Computed values

DFT-HSE06 predicts that Ba2HgWO6 (I4/m) has a theoretical E_g of 3.38 eV.
DFT-r2SCAN gives interstitial hydrogen (H_i) in NdEuNi4 (F-43m) (remark: 4f moments left out) a binding energy (BE) of one additional H atom of 0.36 eV, a V(host + one H atom) − V(host) of 4.8 Å³ and a change in total magnetization of the cell upon insertion of one H atom of 0.40 μB.
r2SCAN+rVV10 predicts that the (10-10) surface of Sc2Ta2W3Re2 (P-3m1) has a surface energy γ of 3.06 J m⁻².
DFT-r2SCAN gives dicobalt silicide (I4/mcm) a maximum local magnetic moment of 1.29 μB, a magnetisation μ_0M of 0.00 T, an absolute spin polarisation at the Fermi level of 0.00 % and an energy change from FM to the most stable non-FM ordering of -19 meV per magnetic atom.
DFT-r2SCAN gives the (001) surface of WP (I41md) a surface energy γ of 0.71 J m⁻².
DFT-r2SCAN gives LiTi5N6 (C2/m) a density of 4.92 g/cm³, an energy relative to competing phases of -19 meV per atom, a cohesive energy E_c of 6.31 eV per atom and a DOS at the Fermi level of 0.32 per eV per atom.
r2SCAN+rVV10 predicts that Cs2NaLi3Bi2 (R3m) (remark: without spin-orbit coupling) has a theoretical E_g of 0.26 eV.
DFT-HSE06 predicts that Pt3Se2S4 (P3m1) has a theoretical E_g (direct) of 1.30 eV and a theoretical band gap including spin-orbit coupling of 0.82 eV.
DFT-r2SCAN predicts that LaRuGe (P4/nmm) has a net magnetic moment μ of 0.00 μB/atom.
DFT-r2SCAN gives NaSr4SiS4 (P-42_1m) a net magnetic moment μ of 0.00 μB/atom.
DFT-PBEsol predicts that tungsten trioxide (P6/m) has a weighted surface energy of the Wulff shape of 0.54 J m⁻², a Wulff area fraction of the main facet family of 72 %, an equilibrium morphology flatness of 1, an elongation of the equilibrium crystal shape of 1.96, a sphericity of the equilibrium crystal shape of 0.87 and a formation energy of a 5 nm nanoparticle of -2.132 eV per atom.
Experimentally, GaO(OH) (Pnma) has a band gap of 5.27 eV (film). DFT-HSE06 predicts that gallium oxyhydroxide (P6_3mc) has a theoretical E_g (direct) of 5.45 eV.
DFT-r2SCAN gives the (411) surface of Li6O2Te (Fd-3m) a surface energy γ of 0.78 J m⁻².
r2SCAN+rVV10 predicts that Sn5O6 (P2_1/c) has a shear modulus of 29 GPa and an E of 67 GPa.
DFT-PBEsol gives ZnNiB2O5 (P-1) a theoretical E_g of 1.47 eV.
G0W0 with spin-orbit coupling predicts that Ca2Bi2O7 (Pnma) has a theoretical E_g of 2.24 eV.
DFT-HSE06 gives Hf3Au4Sn4 (Cm) a theoretical E_g (direct) of 0.79 eV and a theoretical band gap including spin-orbit coupling of 0.41 eV.
r2SCAN+U gives NaNd3CuHf(SO4)4(TeO3)4 (P1) an incompressibility of 48 GPa.
Experiment gives MgGeP2 (sphalerite, F-43m) a density of 2.92 g/cm³ (298 K, X-ray). DFT-r2SCAN gives magnesium germanium phosphide (P4_12_12) a density of 2.86 g/cm³, an energy relative to competing phases of 75 meV per atom and a cohesive energy E_c of 3.42 eV per atom.
r2SCAN, of the electrons alone, at long wavelengths predicts that orthorhombic perovskite strontium hafnate (Pnma) has an optical birefringence of 0.009 and an index of refraction (n) of 2.020.
DFT-r2SCAN gives LiCa7Te8F48 (I4mm) (remark: the magnetic order is undecided) a maximum local magnetic moment of 0.16 μB, a magnetisation μ_0M of 0.01 T and an energy change from FM to the most stable non-FM ordering of 0.0 meV per magnetic atom.
DFT-r2SCAN gives the (20-1) surface of Ca7Mg16BeF48 (Cm) a surface energy γ of 0.54 J m⁻².
DFT-r2SCAN gives PbSb2O6-type CaSb2O6 (P-31m) a formation energy from the elements of -2.07 eV per atom.
DFT-r2SCAN predicts that LaCeO2 (R-3m) has a net magnetic moment μ of 0.00 μB/atom.
DFT-r2SCAN gives Lu2Cr3O12 (Fddd) an atomic volume of 13.3 Å3/atom.
an optimally tuned hybrid (PBE-based, with a spin-orbit correction) gives PdGaF7 (P-1) a theoretical band gap indirectness (E_dir − E_g) from the optimally tuned hybrid of 0.10 eV.
r2SCAN+rVV10 predicts that the (130) surface of LiMg2Te2I (Cmc2_1) has a surface energy γ of 0.37 J m⁻².
DFT-r2SCAN gives Lu3ScAl8 (R3m) a density of 5.79 g/cm³, an energy relative to competing phases of 1 meV per atom, a cohesive energy E_c of 4.35 eV per atom and a DOS at the Fermi level of 0.56 per eV per atom.
DFT-r2SCAN predicts that Sc3Ni7B2 (R-3m) has an atomic volume of 11.9 Å3/atom.
HSE06 with spin-orbit coupling where it matters, over all directions predicts that BaBAsO5 (P3121) (carriers: electrons) has an electron effective mass m* of 0.52 m0.
r2SCAN+U gives Ce8Pt2ZrO20 (C2/m) an atomic volume of 13.2 Å3/atom.
DFT-PBEsol gives Co21Ge2C6 (Fm-3m) a density of 9.13 g/cm³, an energy relative to competing phases of 12 meV per atom and a DOS at the Fermi level of 0.62 per eV per atom.